Simulation summary

According to rev-vdW-DF2, Zn2In2S5 (R3m) has a calculated energy band gap of 0.00 eV. In the lab, Zn2In2S5 (R3m) shows a band gap of 2.5 eV (IIIa, 300 K, direct, E perpendicular to c, reflection).
At the rVV10 level, chromium germanium carbide MAX phase shows a G (polycrystalline average) of 82.8 GPa, a polycrystalline elastic modulus E of 215 GPa, an aggregate Poisson's ratio of 0.296, an elastic stiffness constant C11 of 268 GPa, an elastic stiffness constant C12 of 124 GPa and an elastic stiffness constant C13 of 121 GPa. As measured, Cr2GeC (P63/mmc) has a shear modulus of 80 GPa (ultrasound), a Young's modulus of 245 GPa and a Poisson's ratio of 0.29 (211 MAX phase).
According to optB86b-vdW, sodium metaborate (R-3c) has a calculated energy band gap of 4.30 eV.
According to rVV10, L12 LuPt3 (Pm-3m) has a net spin moment of 0.00 μB per atom.
According to revPBE+D3, BaTm2CuO5 (Pnma) has an E_f of -2.73 eV/atom.
At the vdW-DF3-opt2 level, β-pyrochlore CsOs2O6 shows a net spin moment of 0.00 μB per atom.
According to MS2, CePO4 (P21/c) has a net spin moment of 0.17 μB per atom.
According to HSEsol, double perovskite cesium sodium iron chloride has a Fe spin moment of 4.10 Bohr magnetons. Measurements on Cs2NaFeCl6 (Fm-3m) find an ordered moment of 3.4 μB (for Fe, 1.5 K, neutron powder diffraction).